Simulation summary

Crystal; Space group; Case; Method; Remark; Result; measured
SrMgZn₂Al₂; P3̄m1, No. 164; -; HSE06 hybrid DFT; doubtful: it includes the strain energy of another functional's geometry; ΔHf -0.17 eV/atom; -
LaSF; P4/nmm; -; rMGGAC; -; calculated Eg 2.08 eV; band gap 2.71 eV (powder, diffuse reflectance)
ZrGeO₄; Cmmm, No. 65; +1.5% biaxial strain in the (001) plane; DFT (PBEsol); without LO-TO splitting; ω_max(Γ) 754 cm⁻¹; unstrained ZrGeO4 (I41/a): highest zone-centre phonon 802 cm⁻¹ (powder, Raman spectroscopy)
ZnIn₂SnN₄; I4̄, No. 82; +6.75% shear strain between [100] and [001]; r2SCAN meta-GGA; "doubtful: differences from other cells or methods may come from unequal k-meshes, smearings or other settings; without LO-TO splitting"; ω_max(Γ) 626 cm⁻¹; -
LiCaN; P42/mmc; -; PBEsol+D3(BJ); -; atomic volume 14.5 Å3/atom; -
Hf3Ti6CN2; C2/m; -; PET-OMat-S (machine-learned potential); -; atomic volume 15.1 Å3/atom; -
ZnGa₂Se₂; C2/m, No. 12; on the lattice of HgGa2Se2; PBEsol0; -; calculated Eg 2.13 eV; -
Bi₃ScSe₃Te₃; R3m, No. 160; -; rVV10; -; lowest optical phonon frequency at Γ (imaginary shown as negative) 17.42 cm⁻¹; -
SrPd2Au; R-3m; -; WC; doubtful: it includes the strain energy of another functional's geometry; ΔHf -0.47 eV/atom; -
high-pressure clinoenstatite (MgSiO₃); C2/c, No. 15; -; MS1; -; calculated Eg 5.43 eV; MgSiO3 (enstatite, Pbca): band gap 8.8 eV (300 K, normal-incidence specular reflectance)
ZrTiAu; Imma, No. 74; -; PET-OMAD-S (machine-learned potential); -; bulk modulus 130 GPa; -
CuIn₃P₂S₂; P4̄m2, No. 115; -; HSE06 hybrid DFT; -; calculated Eg 1.08 eV; -
BaMgZnGa₂; I4̄m2, No. 119; +2% uniaxial strain along [110], other dimensions held; PBEsol+D3(BJ); -; "density of states within about 0.2 eV of the Fermi energy 0.452 states/eV per atom; strain energy Es 2.428 meV/atom; uniaxial normal stress (compression negative) 1.754 GPa"; -
Cs₂LiAg₃F₆; C2, No. 5; -; r2SCAN meta-GGA; -; atomic volume 17.6 Å3/atom; -
NaCd₂AlSe₃S; Cm, No. 8; -; HSE06 hybrid DFT; -; calculated Eg 2.48 eV; -
Y₂Ni₂Ga; Immm, No. 71; -0.75% biaxial strain in the (001) plane; HSE06 hybrid DFT; -; lowest optical phonon frequency at Γ (imaginary shown as negative) 124.5 cm⁻¹; -
RuPt; P4/nmm, No. 129; -; PBEsol+DMFT; -; "long-time d-shell moment in the paramagnet (maximum over sites) 0.131 μB; maximum short-time (τ = 0) d-shell moment 1.589 μB; quasiparticle mass enhancement 1.124"; -
A15 Ti3Ir; Pm-3n; -; r2SCAN+SOC; -; atomic volume 15.6 Å3/atom; volume 15.64 Å³/atom (diffraction)
CsIF; I4/mmm; -; DFT (PBEsol); -; calculated Eg 1.85 eV; -
Y₂AuZn; P4/mmm, No. 123; -; DFT (PBEsol); without LO-TO splitting; ω_max(Γ) 172 cm⁻¹; -
c-Zr₃N₄; I4̄3d, No. 220; +2% biaxial strain in the (001) plane, other dimensions held; Hartree-Fock; without LO-TO splitting; ω_max(Γ) 766 cm⁻¹; -
Sr₂CdBi₂; Cmc2₁, No. 36; -; MS0; doubtful: the gap is so narrow that the bands may be crossed or inverted; calculated minimum vertical band gap 0.111 eV; -
BaSrGe₂O₆; Fm3̄m, No. 225; -; HSE12; -; calculated Eg 2.17 eV; -
LaCaCu₂Ga₂; P3̄m1, No. 164; -; PET-OMAD-S (machine-learned potential); doubtful: it relaxed to a cell whose proportions differ from the given one's by over 8%; "VRH shear modulus G 19.77 GPa; Hill-averaged Young's modulus 52.92 GPa; C11 110.2 GPa; C12 59.33 GPa; C13 47.26 GPa; C33 45.51 GPa"; -
CuGeAsTe; R3m; -; DFT-LDA; -; atomic volume 23.9 Å3/atom; -
ordered GeS₀.₅Te₁.₅; Cm, No. 8; on the lattice of Si2STe3; SCAN+rVV10; doubtful: the gap is so narrow that the bands may be crossed or inverted; calculated Eg 0.03 eV; -
LuInW2O8; P-3m1; -; DFT (PBEsol); -; elastic Debye temperature θD 194.3 K; -
TiRh2Ni; P4/mmm; -; HSE06 hybrid DFT; -; atomic volume 13.0 Å3/atom; -
hexagonal Mn₃Ge; P6₃/mmc, No. 194; -; HISS; "doubtful; without LO-TO splitting"; ω_max(Γ) 232 cm⁻¹; -
SbN₂F₅; Immm, No. 71; -; rVV10; -; calculated minimum vertical band gap 3.765 eV; -
Zn3CdC4N8; R-3m; -; DFT (PBEsol); -; average electron effective mass 0.68 m0; -
CdZnSc4O8; F-43m; -; DFT-LDA; -; average electron effective mass 0.39 m0; -